DFT results

When Cs2CdGe3S8 in P2_12_12_1 is calculated with r2SCAN, the mean atomic volume is 29.9 Å^3/atom. In the lab, it shows a volume of 28.32 Å³/atom (293 K, diffraction).
We ran B3LYP on chalcopyrite CuInSe2 in I-42d and found that its mean atomic volume is 26.2 Å^3/atom. Experiment gives it a volume of 24.30 Å³/atom (293 K, diffraction).
When rock-salt BaSe is calculated with rev-vdW-DF2, the mean atomic volume is 35.9 Å^3/atom. In the lab, BaSe (Fm-3m) shows a volume of 35.94 Å³/atom (diffraction).
When alpha-PdSn2 is calculated with OFR2, the mean atomic volume is 21.5 Å^3/atom. When it is measured, the volume is 21.37 Å³/atom (diffraction).
We ran r²SCAN+D4 on rock-salt SnTe in Fm-3m and found that its mean atomic volume is 31.9 Å^3/atom. Experimentally, it has a volume of 31.55 Å³/atom (diffraction).
We ran r²SCANh on Be2SiO4 in R-3 and found that its mean atomic volume is 8.7 Å^3/atom. When Be2SiO4 (R-3) is measured, the volume is 8.82 Å³/atom (diffraction).
When pyrite-type RhSe2 in Pa-3 is calculated with HSE06+D3, the mean atomic volume is 17.4 Å^3/atom. Experimentally, it has a volume of 17.84 Å³/atom (diffraction).
We ran RPBE on the aluminum chloride AlCl3 in C2/m and found that its mean atomic volume is 29.4 Å^3/atom. In the lab, it shows a volume of 22.09 Å³/atom (diffraction).